First-principles data

Compound, Space group, System, Method, Remark, Result, experimental value
C1 Ge3 Si2, "I-4m2, no. 119", -, GFN1-xTB (tight binding), -, ΘD (elastic) 391.9 K, -
Cd1 Ta1 Ti1, "P4/nmm, no. 129", -, r2SCAN, -, electron-phonon resistivity at 300 K 31.4 μΩ-cm, -
Cu2 Ge1 O4, "Fddd, no. 70", -1% biaxial strain in the (110) plane, r2SCAN, -, cell volume per atom 10.7 Å3/atom, -
Nb4 W5, "P-3m1, no. 164", -, HSE06, -, lowest ω_opt(Γ) (< 0 if imaginary) 114.9 cm^-1, -
Be2 Cd2 Se1 Te3, "Fmm2, no. 42", -, PBEsol+D3(BJ), -, computed band gap 1.25 eV, -
As1 N1 Y2, "P4/mmm, no. 123", -, MACE-MPA-0 (machine-learned potential), -, lowest ω_opt(Γ) (< 0 if imaginary) -233.9 cm^-1, -
ZrPt6Al, P4/mmm, -, PBEsol, without LO-TO splitting, highest-frequency Γ mode without LO–TO splitting 252 cm^-1, -
RbAgAlF6, C2, -, HSE06, -, cell volume per atom 17.4 Å3/atom, -
Hf1 Sc1 Ti4, "P-6, no. 174", -, HSE06, -, formation enthalpy 0.05 eV per atom, -
ordered Ba0.5Sr0.5, "Pm-3m, no. 221", -, PBEsol, -, electron-phonon resistivity at 300 K 29.9 μΩ-cm, -
C2 Hf3 N1, "P-3m1, no. 164", -, PBEsol, -, electronic DOS in a window of about ±0.2 eV centered on the Fermi energy 0.160 states/eV per atom; Hill-averaged shear modulus GH 200.8 GPa; Hill Young's modulus EH 478.5 GPa; C11 524.2 GPa; C12 123.6 GPa; C13 131.8 GPa, -
C2 Ni1 Pr1, "Amm2, no. 38", -, r2SCAN, -, formation enthalpy -0.51 eV per atom, -
Co1 Ir1 Nb1, "P63/mmc, no. 194", at 12 GPa, TM, -, cell volume per atom 13.2 Å3/atom, -
AuSnSb, P3m1, at 6 GPa, HSE12s, -, lowest ω_opt(Γ) (< 0 if imaginary) 107.4 cm^-1, -
ordered Hg0.75Zn0.25Te, "Amm2, no. 38", at 2 GPa, r2SCAN, doubtful: the gap is so narrow that the bands may be crossed or inverted, computed band gap 0.04 eV, -
Ag4 I5 Li1, "R-3m, no. 166", -, PBEsol, -, computed band gap 0.81 eV, -
As1 K1 Na2 O4, "I-42m, no. 121", -, PBEsol, -, compression modulus 44 GPa, -
Ca1 Ge2 Ru2, "I4/mmm, no. 139", -, N12, -, lowest ω_opt(Γ) (< 0 if imaginary) 140.2 cm^-1, -
Ba1 Ca2 O1 P2 Sr1, "I4mm, no. 107", +1% uniaxial strain along [001], HSE06, without LO-TO splitting, highest-frequency Γ mode without LO–TO splitting 383 cm^-1, -
Ga1 Nb2 P1, "R-3m, no. 166", -, HSE12, -, cell volume per atom 16.8 Å3/atom, -
Cd1 Hg2 Te4 Zn1, "P-4m2, no. 115", -2% biaxial strain in the (110) plane, Stillinger-Weber (force field), -, cell volume per atom 31.8 Å3/atom, -
β-Ga2O3, C2/m, -, r2SCAN+D4, -, lowest ω_opt(Γ) (< 0 if imaginary) 111.7 cm^-1; average high-frequency dielectric constant 3.759; static refractive index n(0) averaged over directions 1.939, "electronic permittivity 3.6 (β), refractive index 1.88 (single crystal, at 980 nm, higher of two values)"
F6 Ni1 Sn1, "R-3, no. 148", -, HSEsol, -, largest single-site spin moment (m_max) 1.803 Bohr magnetons, -
MgZn3Se3Te, P3m1, -, HSE06, -, computed band gap 1.51 eV, -
Br3 Cd1 Cl3 Rb1 Sb1, "P1, no. 1", +1.6% uniaxial strain along [100], PET-OMat-S+D3(BJ) (machine-learned potential), -, "strain energy 0.403 meV/atom; σ (uniaxial, tension positive) 0.195 GPa", -
Al1 Ga2 In1 P4, "Amm2, no. 38", -, GFN1-xTB (tight binding), -, cell volume per atom 22.9 Å3/atom, -
Co1 Pt3, "Pm-3m, no. 221", -, SevenNet-0 (machine-learned potential), -, cell volume per atom 14.7 Å3/atom, volume 14.06 Å³/atom (diffraction)
Ag1 Zn2 Zr1, "Amm2, no. 38", on the lattice of MgZrZn2, HSE06, -, electronic DOS in a window of about ±0.2 eV centered on the Fermi energy 0.478 states/eV per atom; average Fermi velocity 4.667 10⁵ m/s, -
Cl6 Na2 Ru1, "R-3, no. 148", on the lattice of Na2RuBr6, r2SCAN+rVV10, "doubtful: the run may have ended in a false, metastable or unconverged electronic or spin state", electronic DOS in a window of about ±0.2 eV centered on the Fermi energy 0.574 states/eV per atom; spin polarization P close to the Fermi level -100 %, -
Ag4 Cs1 K1 Rb2 S4, "C2/m, no. 12", -1% biaxial strain in the (100) plane, PBEsol, -, strain energy 2.008 meV/atom; half-trace of the in-plane stress tensor (compression negative) -1.246 GPa, -
F1 Ge1 Sr1, "R-3m, no. 166", -, HISS, -, cell volume per atom 20.7 Å3/atom, -
Al3 Cu1 Rh2, "Cmmm, no. 65", -, r2SCAN, -, lowest ω_opt(Γ) (< 0 if imaginary) 83.54 cm^-1, -